Formula & Symmetry & Case & Functional & Remark & Result & observed \\
\hline
Y9Fe10Si10 & Immm & - & PBE & - & volume 16.7 Å³/atom & - \\
ε-TiH$_{2}$ & - & -0.8% biaxial strain in the (001) plane & PBEsol & - & density of states within about 0.2 eV of the Fermi level 0.446 states/eV per atom; mean Fermi velocity 2.201 10⁵ m/s; energy relative to the unstrained cell 0.604 meV/atom; mean in-plane stress, positive in tension -1.003 GPa & - \\
SnBiSbTe4 & - & sheet & PBE & - & lowest optical phonon at the zone centre (negative if imaginary) 27.26 cm⁻¹ & - \\
Mg14MoGa & Amm2 & - & PBEsol & - & volume 20.7 Å³/atom & - \\
ZrSi$_{3}$C$_{2}$Ge$_{2}$ & R3m & at 2.5 GPa & PBEsol & - & computed band gap 0.00 eV & - \\
β-InSe & P63/mmc & - & r2SCAN & doubtful: it includes the strain energy of another functional's geometry & formation energy -0.67 eV/atom & InSe (R3m): formation enthalpy -118 kJ/mol (at 298 K) \\
WCrB8 & C2/m & -4.5% biaxial strain in the (100) plane & RPBE & - & density of states within about 0.2 eV of the Fermi level 0.101 states/eV per atom & - \\
Ni3Sn4 & C2/m & -0.8% biaxial strain in the (010) plane & PBEsol & - & longest distance from Ni to its first shell of neighbours 2.712 Å; strain normal to the (010) plane 0.739 % & - \\